First-principles data

Task: estimate the rSCAN result for Ag (Fm-3m).
Answer: cell volume per atom 17.2 A^3/atom
Experimentally, it has a volume of 17.06 Å³/atom (diffraction).

Q: What does DFT (PBEsol) give for Ge5SiN8 (F-43m) (-3% biaxial strain in the (001) plane) (remark: doubtful)?
A: The hole effective mass (harmonic mean over directions) is 0.691 m_0.

Q: What does PET-OMat-S (machine-learned potential) give for AlInSb2 (No. 156)?
A: The bulk modulus B0 is 43 GPa.

Task: estimate the DFT (PBE) result for InGaN2 (Pmn21) (+2% uniaxial strain along [010]).
Answer: E_strained − E_unstrained 3.447 meV atom⁻¹ and applied uniaxial stress (σ > 0 for tension) 4.123 GPa

Task: estimate the DFT (PBEsol) result for HfZrO4 (No. 115) ((001)-plane biaxial strain: -2%).
Answer: out-of-plane strain normal to (001) 0.961 %

Task: estimate the DFT (PBE) result for MgHgZn2Te4 (P-4m2) (-0.75% uniaxial strain along [100]).
Answer: cell volume per atom 32.4 A^3/atom

Task: estimate the vdW-DF-cx result for CdAg2 (No. 139) ((001)-plane biaxial strain: +1.5%).
Answer: calculated bandgap energy 0.00 eV

Q: What does GFN1-xTB (tight binding) give for a two-dimensional structure of niobium(IV) selenide (-0.5% in-plane biaxial strain)?
A: The electronic density of states near the Fermi level (within about 0.2 eV) is 1.624 states/eV per atom, the E_strained − E_unstrained is 0.208 meV atom⁻¹ and the average in-plane stress (tensile positive) is -0.245 N/m.

Task: estimate the DFT (PBE) result for Hf3ZrS8 (Pmm2).
Answer: me* 0.50 m_0

Q: What does MACE-MPA-0 (machine-learned potential) give for Al3Ga2InN6 (No. 157)?
A: The bulk modulus B0 is 168 GPa.

Task: estimate the MEAM (force field) result for Co2FeMn (No. 123).
Answer: Voigt–Reuss–Hill shear modulus 56.67 GPa, Hill Young's modulus EH 154.9 GPa, elastic stiffness coefficient c11 211.8 GPa, elastic stiffness coefficient c12 192.3 GPa, elastic stiffness coefficient c13 174.9 GPa and elastic stiffness coefficient c33 240.9 GPa

Task: estimate the DFT-LDA result for wurtzite InP (P63mc).
Answer: elastic stiffness coefficient c33 138.1 GPa, elastic stiffness coefficient c44 27.56 GPa, Poisson's ratio (Hill) 0.296, theoretical Vickers hardness (Hv, empirical model) 5.046 GPa, polycrystalline P-wave velocity 4.863 km/s and isotropic aggregate VS 2.616 km/s
As measured, InP (F-43m) has a Poisson's ratio of 0.36. As measured, InP (zinc blende, F-43m) has a microindentation hardness of 430 kgf/mm² (20 g load, PMT-3 microhardness tester). As measured, InP (zincblende, F-43m) has a longitudinal speed of sound of 5.13 km/s (300 K) and a transverse speed of sound of 3.103 km/s (300 K, one of two shear modes).

Task: estimate the RPBE result for GaIn2AsSb2 (No. 156) (pressure: 6 GPa).
Answer: calculated bandgap energy 0.00 eV

Q: What does DFT (PBEsol) give for Cu2In (No. 191)?
A: The electronic density of states near the Fermi level (within about 0.2 eV) is 0.223 states/eV per atom, the mean magnitude of the group velocity on the Fermi surface is 11.10 10⁵ m/s, the Drude plasma energy ħω_p averaged over directions is 7.478 eV, the ab-plane unscreened plasma frequency is 7.606 eV, the Drude plasma energy ħω_p along the c axis is 7.214 eV and the ρ0λ averaged over transport directions is 10.62 10⁻¹⁶ Ω m².

Task: estimate the DFT (PBEsol) result for HfTeF2 (No. 123) ((001)-plane biaxial strain: +2%) (remark: doubtful).
Answer: a-axis lattice constant 4.186 angstrom, distance from hafnium to the closest atom in its first coordination shell 2.093 angstrom and maximum distance from Hf to its first-shell neighbors 2.093 angstrom

Q: What does PBE0@PBE give for K3S2O (No. 143)?
A: The calculated bandgap energy is 3.46 eV.

Task: estimate the DFT-LDA result for MoTiN2 (No. 123).
Answer: electronic DOS g(EF) 0.542 states/eV per atom and mean magnitude of the group velocity on the Fermi surface 5.743 10⁵ m/s

Task: estimate the DFT (PBE) result for ZrPtSi (P4222) (+0.5% uniaxial strain along [100]).
Answer: electronic density of states near the Fermi level (within about 0.4 eV) 0.662 states/eV per atom

Q: What does PET-MAD-S 1.6 (machine-learned potential) give for SbBP2 (No. 156)?
A: The lowest zone-centre optic mode frequency (negative when imaginary) is 71.06 cm^-1.

Task: estimate the MACE-MPA-0 (machine-learned potential) result for LuMg2 (No. 194).
Answer: bulk modulus B0 44 GPa

Q: What does DFT (PBEsol) give for SnSiGe2 (No. 3) (remark: doubtful: it includes the strain energy of another functional's geometry)?
A: The formation energy from the elements is 0.20 eV per atom.

Task: estimate the DFT (PBEsol) result for Mn3SnC (Pm-3m) (+2% biaxial strain in the (001) plane).
Answer: total magnetic moment per atom 0.71 μ_B/atom
As measured, unstrained Mn3SnC (perovskite, Pm-3m) has a saturation moment per atom of 0.42 μB (ferromagnetic, per Mn atom).

Q: What does HSE06 hybrid DFT give for a two-dimensional structure of AlPN2 (+1.6% in-plane biaxial strain)?
A: The calculated bandgap energy is 2.42 eV.

Q: What does r2SCAN meta-GGA give for hexagonal Gd2O3 (P-3m1) (+2% biaxial strain in the (0001) plane, other dimensions held) (remark: doubtful)?
A: The me* is 1.63 m_0.